trigonal Cd3S2Se [P3m1, #156], biaxial ε_∥ = -0.75%, (0001) plane; PBE0@PBE; theoretical E_g (direct) 2.170 eV
ZnAl6SiN8 [Pm], +0.75% biaxial strain in the (010) plane; HSE06@PBE; theoretical E_g (direct) 5.094 eV
rhombohedral ordered Na0.5Li0.5NbO3 [R3, #146]; HSE06@PBE; theoretical E_g (direct) 5.166 eV
LiBiTiSnO6 [R3]; HSEsol; theoretical E_g (direct) 3.551 eV
orthorhombic ordered GaP0.5As0.5 [Pmn2_1, #31], +2.4% [010] uniaxial strain; rSCAN; theoretical E_g (direct) 1.467 eV; vs measured: GaP0.5As0.5 (alloy, F-43m): smallest direct gap = 2.04 eV (polycrystal, 1e+17 carriers per cm³, 300 K, electroreflectance)
monoclinic ordered SnS0.25Se0.75 [Pm, #6], +2% [001] uniaxial strain; HSEsol; theoretical E_g (direct) 1.213 eV; vs measured: unstrained SnS0.25Se0.75 (alloy, Pnma): band gap = 0.99 eV (77 K)
InGa2N3 [Cm]; DFT-PBE; theoretical E_g (direct) 0.772 eV
orthorhombic ZnInGaO4 [Imma, #74], with the lattice vectors of CdInGaO4; DFT-PBE; theoretical E_g (direct) 0.998 eV; vs measured: unstrained ZnInGaO4 (R-3m): band gap = 3.5 eV (single crystal)
monoclinic TaNbO5 [P2_1/m, #11]; DFT-HSE06; theoretical E_g (direct) 4.336 eV
Sn2S3Se [Pm], +3% biaxial strain in the (100) plane; DFT-HSE06; theoretical E_g (direct) 1.513 eV
rhombohedral TlInP2 [R3m, #160], biaxial ε_∥ = -1%, (11-20) plane; DFT-r2SCAN (remark: doubtful: the gap is so narrow that the bands may be crossed or inverted); theoretical E_g (direct) 0.043 eV
orthorhombic ZrSi2O6 [C222, #21]; GLLB-SC; theoretical E_g (direct) 8.999 eV